crystal; space group; case; functional; result; measured
Al2InBN4; P-42m, #111; -; DFT (PBEsol); "lattice constant a 4.373 Å; lattice constant c 4.270 Å; density 4.791 g/cm³; mean distance to the nearest neighbour 1.770 Å; shortest distance from B to its first shell of neighbours 1.649 Å; longest distance from B to its first shell of neighbours 1.649 Å"; -
ZnCa2N2; I4/mmm, #139; +1.6% (001) biaxial strain; HSE06@PBE; calculated band gap 1.90 eV; unstrained ZnCa2N2 (crystalline ZnCa2N2, I4/mmm): band gap = 1.6 eV (powder)